First-principles data

1. YBiV₂O₈ [I4̄m2, No. 119]: HSE12+SOC calculated smallest direct gap 4.522 eV [experiment: Bi0.5Y0.5VO4 (alloy, I41/amd): band gap = 2.7 eV (diffuse reflectance onset)]
2. Na3Ba3AsSb2, (10-10) film, about 7 Å thick (on the ordered crystal's own axes), with Ca for the outermost Ba: HSE06 hybrid DFT calculated smallest direct gap 0.626 eV
3. In2GaAlS6 [C2/c], (110) surface, 8.3 Å film: HSE03 calculated smallest direct gap 2.618 eV
4. InAl3P2Sb2 [P3m1], (11-20) surface, 6.3 Å film: HSE06 hybrid DFT calculated smallest direct gap 1.280 eV
5. Ba2MgAsSb [Cmc21], (100) surface, 7.1 Å film: r2SCAN meta-GGA calculated smallest direct gap 0.666 eV
6. AsP₅ [Cm, No. 8], isolated sheet, 1 layer: HSE06+D3 calculated smallest direct gap 1.612 eV
7. ZnSiO3 [Pnc2], (010) surface, 3.6 Å film: HISS calculated smallest direct gap 5.203 eV
8. Al3As2Sb [Pmn21], (010) surface, 12.4 Å film: sX-LDA calculated smallest direct gap 1.530 eV
9. Ca₃STe₂ [P6₃/mmc, No. 194]: HSE06 hybrid DFT calculated smallest direct gap 3.265 eV
10. double perovskite Sr₂YSbO₆(010), 8.8 Å film: DFT (PBEsol) calculated smallest direct gap 2.251 eV
11. InGeTe₃ [R3̄, No. 148]: HSEsol calculated smallest direct gap 1.228 eV
12. CdZn₂S₂Te(112̄0) [P3m1, No. 156], 8.1 Å film: HISS calculated smallest direct gap 2.801 eV
13. RbAu₃Si(112̄0) [R3m, No. 160], 6.8 Å film: DFT (PBEsol) calculated smallest direct gap 0.559 eV
14. Zn2NBr [Pna21], (100) surface, 9.3 Å film: SOGGA calculated smallest direct gap 1.697 eV [experiment: bulk Zn2NBr (Pna21): band gap = 3.28 eV]
15. ZnO₂ [Pa3̄, No. 205]: LAK calculated smallest direct gap 3.317 eV
16. LaInPo₂ [Amm2, No. 38]: HSE06 hybrid DFT calculated smallest direct gap 0.385 eV